First-principles data

r2SCAN+D3(BJ) gives monoclinic BaSrCdB2O6 (space group No. 8) a theoretical smallest direct gap of 3.935 eV. TASK gives Al4P3Sb (space group Amm2) (-2.4% uniaxial strain along [100]) a theoretical smallest direct gap of 1.093 eV. r²SCAN predicts that cubic KNaCaSn (space group No. 216) has a theoretical smallest direct gap of 1.458 eV. LMBJ predicts that monoclinic HfGe3O8 (space group No. 12) has a theoretical smallest direct gap of 4.074 eV. HSE gives monoclinic Ag2CdSiSe3Te (space group No. 8) ((100) in-plane biaxial strain of -1.5%) a theoretical smallest direct gap of 1.248 eV, an energy relative to the unstrained cell of 2.798 meV/atom and a mean in-plane stress, positive in tension of -1.076 GPa. SCAN gives luzonite-type In0.25Ga0.75P a theoretical smallest direct gap of 1.570 eV. HSE gives orthorhombic InAl5P6 (space group No. 21) a theoretical smallest direct gap of 2.329 eV, a hole mass (harmonic mean over directions) of 0.336 m_e, a shear modulus (Hill average) of 47.93 GPa, a Young's modulus (Hill average) of 121.5 GPa, a Poisson's ratio (Hill average) of 0.267 and a Vickers hardness (empirical estimate) of 7.237 GPa. rVV10 predicts that trigonal YSc2Al3N6 (space group No. 164) has a theoretical smallest direct gap of 1.105 eV. GW (G0W0@r2SCAN) predicts that tetragonal BeMg3Te4 (space group No. 121) has a theoretical smallest direct gap of 3.622 eV. GAM predicts that hexagonal CsZnAs (space group No. 194) (remark: doubtful: the gap is so narrow that the bands may be crossed or inverted) has a theoretical smallest direct gap of 0.018 eV. vdW-DF-cx gives trigonal RbCsPdC2 (space group No. 156) a theoretical smallest direct gap of 1.812 eV. SOGGA gives zinc-blende AlN (uniaxially strained by +1.5% along [111]) a theoretical smallest direct gap of 3.868 eV. Experiment gives AlN (F-43m) a smallest direct gap of 5.93 eV (film, spectroscopic ellipsometry).